Computed values

Crystal, Symmetry, Case, Method, Calculated bandgap [eV], experimental value
ordered Hf0.5Zr0.5C, P4/mmm, -, DFT-PBEsol, 0.0, -
Bi2YO4Cl, P4/mmm, -, GW (G₀W₀@PBE), 2.2, "band gap = 2.5 eV (powder, diffuse reflectance)"
cubic boron nitride, -, "+1% biaxial strain parallel to (111), zero out-of-plane strain", DFT (r2SCAN), 4.9, "unstrained BN (zincblende, F-43m): band gap = 6.2 eV (298 K)"
ordered Cd0.5Zn0.5Se, P3m1, -, hybrid DFT (HSE06), 1.8, "Cd0.5Zn0.5Se (alloy, F-43m): band gap = 2.1 eV (experimental value quoted from Adachi's 2009 compilation)"
perovskite caesium cadmium fluoride, -, "+2% biaxial strain parallel to (001), zero out-of-plane strain", HSE06@PBE, 5.1, -
TaMo3, Cmmm, -, DFT (LDA), 0.0, -
cubic barium difluoride, -, -, WC, 6.9, band gap = 10.6 eV
YRbS2, R-3m, -3% isotropic strain within the (0001) plane, HSE06@PBE, 3.1, "YRbS2 (R-3m): band gap = 4.04 eV (doped, band edge in photoluminescence excitation)"
zinc-blende ZnSe, F-43m, at 3 GPa, GW (G₀W₀@PBE), 2.6, "ZnSe (sphalerite, F-43m) at ambient pressure: band gap = 2.58 eV (at Γ)"
TiAu2Al, Fm-3m, on the lattice of ScAu2Al, DFT-PBEsol, 0.0, -
griceite (lithium fluoride), -, -, GW (G₀W₀@PBE), 13.5, band gap = 13.6 eV (NaCl structure)
hexagonal gallium(III) nitride, -, uniaxial strain ε = -2% along [0001], DFT-PBE, 1.8, unstrained GaN (P63mc): band gap = 3.39 eV (300 K)
AlSb, F-43m, +4.5% biaxial strain in the (001) plane, DFT-PBEsol, 0.5, "unstrained AlSb (zincblende, F-43m): band gap = 1.58 eV (300 K)"
NaCl-type calcium monoselenide, -, -, HSE06@PBE, 3.1, band gap = 3.85 eV
antifluorite disodium sulfide, -, +3% isotropic strain within the (110) plane, PBE0@PBE, 4.0, -
LiMgAs, F-43m, -, hybrid DFT (HSE06), 2.0, -
CuAu-ordered GaP0.5As0.5, P-4m2, -, PBE0, 2.6, "GaP0.5As0.5 (alloy, F-43m): band gap = 2.0 eV (300 K)"
zinc blende gallium(III) arsenide, F-43m, +3% isotropic strain within the (111) plane, MS2, 0.4, "unstrained GaAs (sphalerite, F-43m): band gap = 1.43 eV (at Γ)"
Al2InN3, I-4m2, -1.5% isotropic strain within the (001) plane, HSE06@PBE, 2.9, -
cadmium(II) chloride, R-3m, +1.2% isotropic strain within the (0001) plane, HSE06@PBE, 4.7, "unstrained CdCl2 (R-3m): band gap = 6.4 eV (single crystal, near-normal-incidence reflectance)"
low quartz (silicon dioxide), -, -, HSE06@PBE, 7.7, band gap = 8.9 eV (α-quartz)
YAgCs2Cl6, Fm-3m, constrained to the Cs2AgSbCl6 lattice, DFT (r2SCAN), 4.4, -
cubic boron monoarsenide, -, -1.2% isotropic strain within the (111) plane, GFN1-xTB (tight binding), 1.2, "unstrained BAs (cubic (zinc blende), F-43m): band gap = 1.82 eV (single crystal, 300 K, UV-visible absorption)"
SnPdMgAg, F-43m, -, optB88-vdW, 0.0, -